With AM05, we obtain for NaOH (space group No. 160) (+2.25% shear, axes [0001] and [112̄0]) an average electron effective mass of 0.44 m0.
When SrTiO3 (Pm-3m) is measured, the electronic permittivity is 6.1 (from refractive index squared). When SrTiO3 (phase not stated) is measured, the refractive index is 2.38 (4.2 to 300 K). Calculations on tetragonal SrTiO₃ with GGA-PBE yield a mean clamped-ion dielectric constant of 6.348 and a n_avg (long-wavelength limit, mean over directions) of 2.519.
Calculations on AgLiCu₂Te₂ (space group No. 164) with GGA-PBEsol yield a volume of 18.6 Å^3/atom.
With HSE06@PBE, we obtain for Ge₃SiO₈ (space group No. 65) a theoretical energy gap of 4.16 eV.
Experimentally, ZrO2 (Fm-3m) has a volume of 11.34 Å³/atom (diffraction). With DFT-LDA, we obtain for c-ZrO₂ a volume of 10.6 Å^3/atom.
With PBE0@PBE, we obtain for SrCaPt₃O₈ (space group No. 160) a theoretical lowest direct band-gap energy E_dir of 3.361 eV.
Calculations on LaTiNO₂ (space group No. 24) with MACE-MPA-0 (machine-learned potential) yield a volume of 12.5 Å^3/atom.
With GGA-PBE, we obtain for In₃Li₅O₄ (space group No. 6) a harmonic average of the effective mass of holes over crystal directions of 1.506 m0.